B1 C2 Pr2 (space group I4/mmm, no. 139) | DFT-r2SCAN | mass per unit volume 6.32 g/cm^3 | energy relative to competing phases -14 meV/atom | N(EF) 0.26 per eV per atom
Ag1 Ir3 O8 (301) (space group Immm, no. 71) | DFT-r2SCAN | surface formation energy 1.1 J/m^2
Be1 Cd1 P4 Si2 (space group I-4, no. 82), temperature: 300 | DFT-r2SCAN | lattice thermal conductivity along [001] at room temperature obtained by solving the BTE with r2SCAN force constants 19.66 W m⁻¹ K⁻¹
Cs2GeO3 (cesium metagermanate) (space group P6_3, no. 173) | DFT-PBEsol | calculated Eg 2.4 eV
Au4 Cs1 (space group P-6m2, no. 187) | r2SCAN+rVV10 | atomic volume 33 A^3/atom
wurtzite copper(I) chloride (space group P6_3mc, no. 186) | DFT-r2SCAN (remark: without LO-TO splitting) | highest-frequency Γ mode without LO–TO splitting 265 cm^-1 [measured: CuCl (F-43m): highest zone-centre phonon 173 cm⁻¹ (single crystal, 80 K, Raman)]
Al3 La3 Li1 Se14 Y3 (021) (space group P1, no. 1) | r2SCAN+rVV10 | surface formation energy 0.7 J/m^2
Pt1 Sb3 Th1 (space group Pbcm, no. 57), gap: HSE06 | Meep, on r2SCAN | mask ΔBF between two pitches 10.7 nm | photomask dense-line image contrast 92.3 %
Ba1 Cd1 Te2 (space group C2/c, no. 15) | DFT-HSE06 | atomic volume 39 A^3/atom
B1 F7 O1 S1 (space group P3m1, no. 156) | BSE on r2SCAN | S K-edge XLD 1.86 Mb | E_CBM − E_peak for the first S K-edge XANES peak (BSE) 6.3 eV
Be3 Te4 Zn1 (space group P-43m, no. 215) | G0W0 from r2SCAN (with r2SCAN's spin-orbit coupling added) | calculated lowest direct energy gap at the G0W0 level including spin–orbit interaction 2.88 eV | calculated direct QP gap minus fundamental QP gap (G_0W_0, SOC included) 0.00 eV
Mg1 N1 Sc3 (100) (space group Pm-3m, no. 221) | DFT-r2SCAN | surface formation energy 1.3 J/m^2